cesium silver antimony chloride double perovskite
functional: PET-OMAD-S (machine-learned potential)
volume: 30 Å³ per atom
experimental value: volume = 30.32 Å³/atom (213 K, diffraction)

orthorhombic W2TaAg (Cmm2)
functional: PBEsol
volume: 16 Å³ per atom